Computed values

trigonal As3 Ga8 P4 Sb1 (P3m1) by r²SCAN (remark: without LO-TO splitting) → highest zone-center phonon 373 cm⁻¹
monoclinic Cr2 In1 N3 Y6 (C2/m) by GGA-PBEsol (remark: not the ground state) → bulk modulus 76 GPa
rhombohedral Ga4 Ir2 Sc1 (R-3m) by vdW-DF3-opt2 → density of states within about 0.2 eV of the Fermi level 0.498 states/eV per atom
tetragonal Hf2 Ru1 (I4/mmm), on the lattice of Ti2Ru by SCAN → density of states within about 0.2 eV of the Fermi level 0.700 states/eV per atom, mean Fermi velocity 4.779 10⁵ m/s
ZrTiB4 (P6/mmm) by r²SCAN+rVV10 → density of states within about 0.2 eV of the Fermi level 0.119 states/eV per atom, Drude plasma energy (mean over directions) 4.097 eV, Drude plasma energy (in the basal plane) 4.279 eV, Drude plasma energy (along c) 3.706 eV, resistivity times mean free path, ρλ (mean over directions) 22.65 10⁻¹⁶ Ω m², resistivity times mean free path, ρλ (in the basal plane) 20.22 10⁻¹⁶ Ω m²
Ta6NiPt3 (Amm2), +1.5% biaxial strain in the (100) plane, other dimensions held by r²SCAN → theoretical band gap 0.00 eV
NbPt3 (I4/mmm) by r²SCAN → volume 15.6 Å³ per atom; vs experiment: NbPt3 (P21/m): volume 15.35 Å³/atom (diffraction)
tetragonal Ba1 Mn2 Sn2 (I4/mmm) by HSE → volume 27.4 Å³ per atom
orthorhombic Al2 As1 Sb1 (Pmn21), on the lattice of Ga2AsSb by HSE → theoretical smallest direct gap 1.484 eV
monoclinic Au1 Ba1 Na1 Se1 Te1 (P2), -2.4% uniaxial strain along [010], other dimensions held by r²SCAN → mean distance to the nearest neighbour 2.743 Å, shortest distance from Na to its first shell of neighbours 2.996 Å, longest distance from Na to its first shell of neighbours 3.345 Å
monoclinic Ca1 Nb1 O6 Sb1 (Cm) by MACE-MPA-0 (machine-learned potential) → volume 14.5 Å³ per atom
rhombohedral Fe1 Hf2 Mn3 (R-3m), -1% uniaxial strain along [0001] by OFR2 → magnetic moment 0.63 μB per atom
ThCr2Si2-type BaRu2As2 (I4/mmm) by SevenNet-l3i5 (machine-learned potential) → formation energy -0.71 eV per atom
monoclinic Ca1 Cl4 K2 (C2/m), -1% biaxial strain in the (010) plane by r²SCAN → longest distance from K to its first shell of neighbours 3.597 Å, strain normal to the (010) plane 0.633 %
tetragonal Ge1 Pt3 Y1 (P4mm) by HSE → formation energy -1.08 eV per atom
trigonal Ge1 Pb2 Te3 (P-3m1) by r²SCAN (remark: doubtful) → electron effective mass 0.13 electron masses